Simulation summary

AgMgSr₂ (space group P4/mmm, tetragonal) by r2SCAN meta-GGA → formation energy -0.13 eV per atom
In₂Ir (space group Fm3̄m, cubic) by optB88-vdW (remark: doubtful: it includes the strain energy of another functional's geometry) → formation energy -0.09 eV per atom
AgInSn (space group F4̄3m, cubic) by DFT (PBEsol) → formation energy -0.03 eV per atom
ordered ZnTe₀.₇₅Se₀.₂₅ (space group I4mm, tetragonal) by rVV10 → formation energy -0.33 eV per atom
TbSeO3Cl (space group Pnma) by SevenNet-0 (machine-learned potential) → formation energy -2.09 eV per atom
Pd5Cu7 (space group C2/m) by r²SCAN+D3(BJ) → formation energy -0.10 eV per atom
MgCd3S2Se2 (space group R3m) by r2SCAN meta-GGA → formation energy -0.98 eV per atom
Al₃NiPt₂Ti₃ (space group P6̄2m, hexagonal) by DFT (PBEsol) → formation energy -0.81 eV per atom
B₄MoV₂ (space group Immm, orthorhombic) by HSE06 hybrid DFT (remark: doubtful: it includes the strain energy of another functional's geometry) → formation energy -0.75 eV per atom
ZnTa2N4 (space group Fd-3m) by WC → formation energy -0.90 eV per atom
F₅HHfK₂ (space group Amm2, orthorhombic) by rSCAN (remark: doubtful: it includes the strain energy of another functional's geometry) → formation energy -3.12 eV per atom
VSe2H (space group R3m) by r2SCAN meta-GGA (remark: doubtful: it includes the strain energy of another functional's geometry) → formation energy -0.59 eV per atom
FeCoPd2Ni5 (space group Cm) by HSE06 hybrid DFT → formation energy -0.21 eV per atom
Pd₃Ti (space group I4/mmm, tetragonal) by DFT (PBEsol) → formation energy -0.63 eV per atom [measured: Pd3Ti (P63/mmc): formation enthalpy -260 kJ/mol (powder, direct synthesis calorimetry)]
Ag3AuSn4 (space group Cmce) by DFT (PBEsol) → formation energy -0.07 eV per atom
ordered Mg₀.₅Zn₀.₅Ag₂SiS₄ (space group Amm2, orthorhombic) by HSE06 hybrid DFT → formation energy -0.66 eV per atom
NiRhY₃ (space group P2₁/m, monoclinic) by r²SCAN+rVV10 → formation energy -0.52 eV per atom
ordered YPTe₀.₇₅Se₀.₂₅ (space group Cm, monoclinic) by BLYP (remark: doubtful: it includes the strain energy of another functional's geometry) → formation energy -1.10 eV per atom
SnTi₁₂Zn₃ (space group Im3̄m, cubic) by MACE-MPA-0 (machine-learned potential) → formation energy -0.15 eV per atom
WRu3Si2 (space group P4/mmm) by r2SCAN meta-GGA → formation energy -0.47 eV per atom
Al₃BGaN₅ (space group Cm, monoclinic) by DFT (PBEsol) → formation energy -1.14 eV per atom
Ga₂Ti₂Y (space group I4/mmm, tetragonal) by PET-OMat-S (machine-learned potential) → formation energy -0.41 eV per atom
Sr2CdSb2 (space group Cmc21) by r²SCAN+SOC (remark: doubtful: it includes the strain energy of another functional's geometry) → formation energy -1.04 eV per atom
AgITe (space group C2/m, monoclinic) by r2SCAN meta-GGA → formation energy -0.27 eV per atom
Ta3WMo2 (space group Cmmm) by r2SCAN meta-GGA → formation energy -0.09 eV per atom
ordered Sr₀.₅Ca₀.₅Y₂O₄ (space group Amm2, orthorhombic) by DFT (PBEsol) → formation energy -3.44 eV per atom
AgCd₃Pt (space group Cm, monoclinic) by DFT (PBEsol) → formation energy -0.17 eV per atom
filled beta-Mn-type Mo₃NPt₂ by HSE06 hybrid DFT (remark: doubtful: it includes the strain energy of another functional's geometry) → formation energy -0.38 eV per atom
SiW (space group P4/nmm, tetragonal) by r2SCAN meta-GGA → formation energy -0.23 eV per atom
C₄MoSiW₂ (space group P3m1, trigonal) by DFT-LDA (remark: doubtful: it includes the strain energy of another functional's geometry) → formation energy 0.43 eV per atom
In2Al2Se3Te (space group Pm) by rev-vdW-DF2 → formation energy -0.54 eV per atom
S₆Se₄Sn₃Ti₂ (space group C2/m, monoclinic), isolated sheet, 1-layer by vdW-DF-cx → formation energy -0.72 eV per atom